{"formula": "SrIr₂ZnIn₂", "sg": "P6/mmm", "xc": "r2SCAN", "mass density [g cm⁻³]": 10.40, "energy relative to the most stable decomposition products [meV per atom]": 93, "crystal binding energy relative to isolated atoms [eV per atom]": 4.05, "DOS at EF [per eV per atom]": 0.44}
{"formula": "B1 yttrium arsenide", "xc": "PBE", "mass density [g cm⁻³]": 5.51, "energy relative to the most stable decomposition products [meV per atom]": -373, "crystal binding energy relative to isolated atoms [eV per atom]": 5.15, "DOS at EF [per eV per atom]": 0.11, "experiment": "density 5.59 g/cm³ (cubic), cohesive energy 1043 kJ/mol (heats of formation)"}
{"formula": "RbNiF₄", "sg": "P4/mbm", "xc": "r2SCAN+U", "mass density [g cm⁻³]": 4.33, "energy relative to the most stable decomposition products [meV per atom]": 52}
{"formula": "Na₃O(N₃)", "sg": "R3̄m", "xc": "r2SCANh", "volume per atom [Å³/atom]": 14}
{"formula": "Zr₃NiC₄", "sg": "Immm", "xc": "r2SCAN", "magnetic moment per atom [Bohr magnetons per atom]": 0.1}
{"formula": "Pb₂Sb₂Te₅", "sg": "P3̄m1", "xc": "r2SCAN", "E_f [eV per atom]": -0.2}
{"formula": "bct5 silicon", "sg": "I4/mmm", "xc": "r2SCAN", "E_f [eV per atom]": 0.4}
{"formula": "MgCl2", "sg": "R-3m", "case": "no spin", "xc": "PBE", "E_f [eV per atom]": -1.9, "experiment": "MgCl2 (hexagonal, R-3m): formation enthalpy -641.3 kJ/mol (298 K)"}
{"formula": "C14 MgZn₂", "xc": "PET-MAD corrected by r2SCAN", "volumetric latent heat ρL_f (with ρ of the cold crystal) [kJ/cm³]": 1.56}
{"formula": "LiReMn₂H₆", "sg": "R3̄", "xc": "r2SCAN+rVV10", "max. atomic moment [μB]": 3.65, "μ0M [T]": 0.00, "energy of the lowest non-ferromagnetic order relative to the ferromagnetic state [meV per magnetic atom]": -209.3}
{"formula": "FeRh₂O₆", "sg": "P4₂/mnm", "xc": "r2SCAN+U", "mass density [g cm⁻³]": 6.36, "energy relative to the most stable decomposition products [meV per atom]": 50, "DOS at EF [per eV per atom]": 0.21}
{"formula": "Cr₄O₅", "sg": "I4̄m2", "xc": "r2SCAN", "volume per atom [Å³/atom]": 10}
{"formula": "Ra₂VO₃F₃", "sg": "Cm", "xc": "r2SCAN", "E_f [eV per atom]": -3.4}
{"formula": "K2P3", "sg": "Fmmm", "xc": "r2SCAN+rVV10", "mass density [g cm⁻³]": 2.03, "energy relative to the most stable decomposition products [meV per atom]": -34, "crystal binding energy relative to isolated atoms [eV per atom]": 3.06}
{"formula": "Rb₂Mn₅O₉", "sg": "P3̄m1", "xc": "r2SCAN+U", "magnetic moment per atom [Bohr magnetons per atom]": 0.0}
{"formula": "RbAgThTe₃", "sg": "Cmcm", "xc": "PBE", "volume per atom [Å³/atom]": 37}
{"formula": "Sb₂Te₃ (antimony telluride)", "sg": "P4/nmm", "xc": "r2SCAN+D4", "volume per atom [Å³/atom]": 31, "experiment": "Sb2Te3 (R-3m): volume 31.97 Å³/atom (302 K, diffraction)"}
{"formula": "SrPb", "sg": "Cmcm", "xc": "PBE", "mass density [g cm⁻³]": 6.54, "energy relative to the most stable decomposition products [meV per atom]": -50, "crystal binding energy relative to isolated atoms [eV per atom]": 2.83, "DOS at EF [per eV per atom]": 0.44}
{"formula": "MoN (molybdenum mononitride)", "sg": "P6̄m2", "case": "spin-paired calculation", "xc": "r2SCAN", "volume per atom [Å³/atom]": 10, "experiment": "MoN (P63mc): volume 10.01 Å³/atom (diffraction)"}
{"formula": "Cs₂NaBiCl₆ (cesium sodium bismuth chloride)", "sg": "Fm3̄m", "xc": "r2SCAN+rVV10", "mass density [g cm⁻³]": 3.78, "energy relative to the most stable decomposition products [meV per atom]": -12, "crystal binding energy relative to isolated atoms [eV per atom]": 3.25}
{"formula": "Ti3Pt4As4", "sg": "P-43m", "xc": "r2SCAN", "magnetic moment per atom [Bohr magnetons per atom]": 0.0}
{"formula": "Bi₂Ge₂Se₅", "sg": "P3̄m1", "xc": "HSE06", "calculated direct gap Eg^dir [eV]": 0.79}
{"formula": "ScHfN₂Cl", "sg": "P3m1", "xc": "r2SCAN+rVV10", "mass density [g cm⁻³]": 6.34, "crystal binding energy relative to isolated atoms [eV per atom]": 6.48}
{"formula": "AgAsO3", "sg": "C2/m", "xc": "r2SCAN", "volume per atom [Å³/atom]": 13, "experiment": "AgAsO3 (Pca21): volume 13.57 Å³/atom (diffraction)"}